formula & symmetry & case & functional & theoretical band gap [eV] & experiment \\
\hline
LaYS3 & P3m1 & +1.2% uniaxial strain along [0001] & HSE06 hybrid DFT & 2.95 & unstrained LaYS3 (P21/m): band gap = 2.0 eV (at an unstated temperature) \\